DFT results

r²SCAN run on Li₂Ge₄O₉ (#29) finished: V/N = 11.4 Å³ per atom [observed: volume = 11.36 Å³/atom (150 K, diffraction)]
r²SCAN run on V₁₄MoAu intermetallic (#123) finished: V/N = 13.7 Å³ per atom